Rb2Cu2HfSe4 (P42/mcm) | r2SCAN | net moment 0.00 μB/atom
monoclinic BiTeO₃I (P2₁/c, monoclinic) | r²SCAN+D4 | net moment 0.00 μB/atom
SrNiO3 (C2/m) | r²SCAN+U (remark: the magnetic order is undecided) | net moment 0.00 μB/atom
rhombohedral TlMg₆AlSn₈B₁₆O₄₈ (R-3, rhombohedral) | r2SCAN | net moment 0.00 μB/atom
monoclinic ErSiBO₅ (P2₁/c, monoclinic) | r2SCAN (remark: 4f moments left out) | net moment 0.00 μB/atom
LiMgMnIn13GaAs16 (P1) | r²SCAN+rVV10 (remark: the magnetic order is undecided) | net moment 0.12 μB/atom
monoclinic AlK₄Se₃ (C2/m, monoclinic) | r²SCAN+rVV10 | net moment 0.00 μB/atom
triclinic Be₄Mg₃CaSi₈P₁₆ (P1, triclinic) | LAK | net moment 0.00 μB/atom
AgTeS (P213) | r²SCAN+rVV10 | net moment 0.00 μB/atom
orthorhombic IrPt₃S₄ (Cmmm, orthorhombic) | r2SCAN | net moment 0.00 μB/atom
tetragonal LiCd₁₅Ge₁₅BiAs₃₂ (P-4, tetragonal) | HSEsol | net moment 0.00 μB/atom
tetragonal Mo₂NbO₆ (P4₂/mnm, tetragonal) | r2SCAN | net moment 0.00 μB/atom
monoclinic Ga₂InFe₂LiO₈ (P2/m, monoclinic) | r²SCAN+U | net moment 0.00 μB/atom
orthorhombic gadolinium borate (Pnma, orthorhombic) | r2SCAN (remark: the magnetic order is undecided) | net moment 0.00 μB/atom; vs observed: GdBO3 (C2/c): saturation moment per atom 1.32 μB (powder, 2 K, magnetisation saturated in 9 T)
tetragonal AlNi₅Se (P4/mmm, tetragonal) | r2SCAN | net moment 0.00 μB/atom
Cu2ZnSiSe4 (P-42m) | r2SCAN | net moment 0.00 μB/atom
monoclinic Hf₂Te (C2/m, monoclinic) | r²SCAN+rVV10 | net moment 0.00 μB/atom
rhombohedral AuPt₃ (R3m, rhombohedral) | r2SCAN (remark: the magnetic order is undecided) | net moment 0.15 μB/atom
tetragonal HfSc₄N₅ (I4/mmm, tetragonal) | r2SCAN | net moment 0.00 μB/atom
orthorhombic V₂InFeO₈ (Pnnm, orthorhombic) | r²SCAN+U (remark: the magnetic order is undecided) | net moment 0.42 μB/atom
cubic Ta₇C₈ (Fm-3m, cubic) | r2SCAN | net moment 0.00 μB/atom
triclinic IrCo₃ (P-1, triclinic) | r2SCAN | net moment 1.48 μB/atom
monoclinic NbSr₂TlO₆ (P2₁/c, monoclinic) | r2SCAN | net moment 0.00 μB/atom
tetragonal Pb₂SF₂ (I4/mmm, tetragonal) | r²SCAN+rVV10 | net moment 0.00 μB/atom
triclinic Cr₁₅AcSr₁₅AtO₆₄ (P1, triclinic) | PBEsol | net moment 0.00 μB/atom
monoclinic Mo₆Sc₂BiLiO₂₄ (P2₁, monoclinic) | r2SCAN | net moment 0.00 μB/atom
LiTeOF5 (C2/m) | r2SCAN | net moment 0.00 μB/atom
monoclinic Ga₃ScO₆ (Cm, monoclinic) | r2SCAN | net moment 0.00 μB/atom
KLu2Te4 (R-3m) | r2SCAN | net moment 0.00 μB/atom
monoclinic Ir₃O₈ (P2₁/c, monoclinic) | r2SCAN (remark: the magnetic order is undecided) | net moment 0.01 μB/atom
tetragonal Ga₂CdSiAs₄ (I-4, tetragonal) | r²SCAN+rVV10 | net moment 0.00 μB/atom
rhombohedral Ge₂O₃ (R-3c, rhombohedral) | r2SCAN | net moment 0.00 μB/atom